Calculated properties

hexagonal LiO (space group P6₃/mmc), ε_biax = +3% in the (112̄0) plane by PET-OMat-S (machine-learned potential) -> elastic strain energy 6.917 meV atom⁻¹, mean in-plane normal stress in the tension-positive convention 4.169 GPa
B₃N₂As (space group I4̄m2), under uniaxial strain of -3% in the [100] direction by GFN1-xTB (tight binding) -> elastic strain energy 13.85 meV atom⁻¹, σ (uniaxial, tension positive) -18.43 GPa
CrB-type YSi (space group Cmcm) by GGA-PBE (remark: doubtful) -> average Fermi velocity 4.283 10⁵ m/s
bcc Na, under 4 GPa by r²SCAN -> volume per atom 27.9 Å³ per atom [experimental value: Na (Im-3m) at ambient pressure: volume = 39.49 Å³/atom (293 K, diffraction)]
MgZnSSe (space group P3m1), at 6 GPa by MS2 -> harmonic average of the effective mass of holes over crystal directions 0.584 m_0
LiIrIn₂ (space group Fm3̄m) by GGA-PBEsol -> density of electronic states g(E) within roughly 0.2 eV on either side of the Fermi level 0.364 states/eV per atom, average Fermi velocity 8.953 10⁵ m/s, polycrystalline shear modulus in the Voigt-Reuss-Hill approximation 43.65 GPa, E_VRH 116.6 GPa, elastic stiffness constant C11 143.1 GPa, elastic stiffness constant C12 106.3 GPa
cubic CdS (space group F4̄3m) by Stillinger-Weber (force field) -> volume per atom 24.8 Å³ per atom [experimental value: volume = 24.81 Å³/atom (diffraction)]
TaP (space group Fdd2) by PET-OMAD-S (machine-learned potential) -> polycrystalline shear modulus in the Voigt-Reuss-Hill approximation 108.8 GPa, E_VRH 276.8 GPa, elastic stiffness constant C11 337.4 GPa, elastic stiffness constant C12 168.8 GPa, elastic stiffness constant C13 138.2 GPa, elastic stiffness constant C33 271.6 GPa
zinc-blende ZnSe, under 1.5 GPa by HSE06@PBE -> calculated energy gap 2.48 eV [experimental value: ZnSe (F-43m) at ambient pressure: band gap = 2.6 eV (300 K)]
wurtzite SiGe (space group P63mc) by HSE -> calculated energy gap 1.00 eV [experimental value: Si0.5Ge0.5 (alloy, amorphous): optical gap = 1.43 eV (film, hydrogenated a-Si,Ge:H, about 50 at.% Ge, magnetron sputtered, Tauc plot)]
VWCN (space group R3m) by r²SCAN -> unit-cell parameter a 3.024 Å, unit cell dimension c 14.80 Å, crystallographic density Dx 11.09 g/cc, average nearest-neighbor distance 2.061 Å
TiAg (space group P4/nmm), using the TiCd cell parameters by GGA-PBEsol -> average nearest-neighbor distance 2.842 Å, ⟨d⟩ from the Ag site to its 12 NNs 3.001 Å
TiAgIr₂ (space group P4/mmm) by GGA-PBEsol -> density of electronic states g(E) within roughly 0.2 eV on either side of the Fermi level 0.775 states/eV per atom, average Fermi velocity 3.115 10⁵ m/s, polycrystalline shear modulus in the Voigt-Reuss-Hill approximation 119.1 GPa, E_VRH 308.8 GPa, elastic stiffness constant C11 373.3 GPa, elastic stiffness constant C12 184.6 GPa
B3 AlP, ε_biax = -1.5% in the (001) plane by GGA-PBEsol -> lowest zone-center optical phonon frequency (negative if imaginary) 441.9 cm^-1, average lattice thermal conductivity at 300 K 88.53 W/(m K), lattice thermal conductivity perpendicular to the c axis at 300 K 87.78 W/(m K), c-axis phonon thermal conductivity κph at T = 300 K 90.05 W/(m K), orientation-averaged phonon thermal conductivity at 300 K for isotopically pure material 88.53 W/(m K) [experimental value: unstrained AlP (F-43m): thermal conductivity = 90 W/(m K) (300 K); unstrained AlP (cubic, F-43m): thermal conductivity = 92 W/(m K)]
HfZr3N4 (space group Pm-3m) by PET-OMAD-S (machine-learned potential) -> volume per atom 11.7 Å³ per atom
purple gold (AuAl₂), ε_biax = -0.8% in the (110) plane by PET-OMat-S (machine-learned potential) -> lowest zone-center optical phonon frequency (negative if imaginary) 203.0 cm^-1
YTiSn (space group P4/nmm) by r²SCAN -> polycrystalline shear modulus in the Voigt-Reuss-Hill approximation 42.97 GPa, E_VRH 109.5 GPa, elastic stiffness constant C11 119.1 GPa, elastic stiffness constant C12 75.54 GPa, elastic stiffness constant C13 46.95 GPa, elastic stiffness constant C33 152.5 GPa
Ag₂CuIn (space group I4̄m2) by GGA-PBEsol -> volume per atom 16.4 Å³ per atom
TiVC₂ (space group P4/mmm) by MACE-MPA-0 (machine-learned potential) -> volume per atom 9.5 Å³ per atom
xenotime YPO4 (space group I41/amd) by rSCAN -> volume per atom 11.9 Å³ per atom [experimental value: volume = 11.90 Å³/atom (diffraction)]
Pt2Si (space group I4/mmm), -3% biaxial strain in the (001) plane by GGA-PBEsol -> density of electronic states g(E) within roughly 0.2 eV on either side of the Fermi level 0.242 states/eV per atom, average Fermi velocity 11.69 10⁵ m/s, unscreened plasma energy averaged over polarisation directions 7.867 eV, Drude plasma frequency for light polarized in the basal plane 6.845 eV, intraband plasma energy for polarisation parallel to the c axis 9.589 eV, direction-averaged resistivity scaling figure of merit (ρ0λ) 9.758 10⁻¹⁶ Ω m²
hcp Y (space group P63/mmc), +1% biaxial strain in the (0001) plane by GGA-PBEsol -> basal-plane resistivity scaling figure of merit (ρ0λ) 14.60 10⁻¹⁶ Ω m², ρλ along the c-axis 6.211 10⁻¹⁶ Ω m², elastic strain energy 1.604 meV atom⁻¹, mean in-plane normal stress in the tension-positive convention 0.843 GPa
AgInTe₂ chalcopyrite by PET-OMAD-S (machine-learned potential) (remark: without LO-TO splitting) -> highest phonon wavenumber at q = 0 (without LO–TO splitting) 166 cm^-1 [experimental value: highest zone-centre phonon = 168 cm⁻¹ (far-infrared reflectivity)]
sphalerite-type CdTe, under uniaxial strain of +1.6% in the [110] direction by GGA-PBEsol -> incompressibility 40 GPa [experimental value: unstrained CdTe (zincblende, F-43m): bulk modulus = 44.5 GPa]
RuWN (space group P4/nmm) by PET-MAD-S 1.6 (machine-learned potential) -> elastic stiffness constant C44 59.53 GPa, Poisson's ratio νH in the Hill approximation 0.341, longitudinal sound speed in the polycrystalline material 5.871 km s⁻¹, shear sound speed (polycrystalline) 2.884 km s⁻¹, Debye temperature from elastic constants 427.4 K
Ag₂InGa (space group P4/mmm) by GGA-PBEsol (remark: doubtful) -> average Fermi velocity 11.12 10⁵ m/s
AgCu₂Sn (space group P6̄m2) by r²SCAN -> formation enthalpy 0.21 eV atom⁻¹
zinc-blende InP (space group F-43m), at 6 GPa by Vashishta (force field) -> volume per atom 23.6 Å³ per atom [experimental value: InP (F-43m) at ambient pressure: volume = 25.03 Å³/atom (diffraction)]
CuRh₃ (space group Pm3̄m) by rSCAN (remark: doubtful: it includes the strain energy of another functional's geometry) -> formation enthalpy 0.10 eV atom⁻¹
YScAl₂N₄ (space group P4mm) by mBJ (remark: doubtful) -> conduction-band effective mass 0.39 m_0
GaAlP₂ (space group P3m1), ε_biax = -2% in the (0001) plane by PBEsol+D3 -> volume per atom 19.7 Å³ per atom
Li2MgTl (space group Fm-3m) by DFT-LDA -> density of electronic states g(E) within roughly 0.2 eV on either side of the Fermi level 0.296 states/eV per atom, average Fermi velocity 10.07 10⁵ m/s, polycrystalline shear modulus in the Voigt-Reuss-Hill approximation 22.17 GPa, E_VRH 54.79 GPa, elastic stiffness constant C11 44.85 GPa, elastic stiffness constant C12 29.43 GPa